First-principles data

| compound | symmetry | case | functional | mean atomic volume [Å3/atom] | experiment |
|---|---|---|---|---|---|
| MoTi2Al6 | C222, orthorhombic | - | PET-OMat-S (machine-learned potential) | 16.3 | - |
| cubic antiperovskite lithium oxide chloride | - | +1.5% equibiaxial strain in (111) | PET-OMAD-S+D3(BJ) (machine-learned potential) | 11.0 | - |
| 4H-metallic silver | P63/mmc, hexagonal | - | EAM (force field) | 17.1 | volume = 18.04 Å³/atom (diffraction) |
| AlNO4 | P21, monoclinic | - | MACE-MPA-0 (machine-learned potential) | 11.7 | - |